compound & space group & system & measured & theory & remark & calculated bandgap [eV] \\
\hline
AlGaO3 & R32, #155 & - & AlGaO3 (alloy, R-3c): band gap 6.45 eV (film, XPS energy-loss onset) & GW (G0W0 from PBEsol) & - & 6.35 \\
W4S3Se5 & P3m1, #156 & P3m1 order with 30% unlike pairs & - & HSE06@PBE & - & 1.14 \\
PdPtSi & Amm2, #38 & +0.8% biaxial strain in the (001) plane & - & LDA & - & 0.00 \\
Sc4InN5 & I4/m, #87 & - & - & HSE06 & - & 2.02 \\
InBP2 & P-4m2 & +2% biaxial strain in the (001) plane & - & GW (G0W0 from PBE) & - & 0.83 \\
anatase TiO2 & I41/amd & -1% biaxial strain in the (001) plane & unstrained TiO2 (anatase, I41/amd): band gap 3.2 eV (bulk value) & PBEsol+D3(BJ) & - & 2.19 \\
Mo2S2SeTe & P3m1, #156 & - & - & GW (G0W0 from PBE) & doubtful & 0.71 \\
Zn5Mg2O7 & R3m, #160 & -0.5% biaxial strain in the (10-10) plane & - & r2SCAN & - & 1.47 \\
ZnCdMg2Te4 & Cm, #8 & - & - & HSE06@PBE & - & 2.08 \\
Al2PAs & Pm, #6 & - & - & RPBE+D3 & - & 1.39 \\
Eu3CoO4 & Pm-3m & - & - & r2SCAN & - & 0.00 \\
Ba3ZrPb2O9 & P-3m1 & on the lattice of Ba3ZrTi2O9 & - & PW91 & - & 2.05 \\